First-principles data

According to band alignment (HSE06, as a correction to r²SCAN), monoclinic O8SnTi3(001) surface (P2, no. 3) (against: GaAs) has a ΔE_c relative to GaAs (HSE06) of -0.28 eV, a HSE06 VBO for holes coming from GaAs of 2.94 eV and a lower of the HSE06 electron and hole injection barriers from GaAs of -0.28 eV.

According to DFT (r2SCAN), Sc2S3 (Fddd) has a mean atomic volume of 21.4 Å3/atom.

At the r²SCAN+rVV10 level, HoP (Fm-3m) (remark: 4f moments left out) shows a magnetization M of 0.00 Bohr magnetons per atom.

At the DFT (r2SCAN) level, wurtzite CdTe shows a calculated smallest direct gap of 1.21 eV. In experiments on CdTe (P63mc), the band gap is 1.47 eV (film, UV-Vis absorption).

According to DFT (r2SCAN), tetragonal Mg9Pt2Sr (I41/amd, no. 141) has a ΔE_f of -0.41 eV per atom.

According to DFT (r2SCAN), Hf3OsCu2 (P-3m1) has a calculated band gap E_g of 0.00 eV.

At the r²SCAN+rVV10 level, orthorhombic Sb2Sc3Se (Immm, no. 71) shows a bulk elastic modulus of 77 GPa.

At the DFT (r2SCAN) level, tetragonal Cu2Hf(110) surface (I4/mmm, no. 139) shows an E_vac − E_F of 4.34 eV.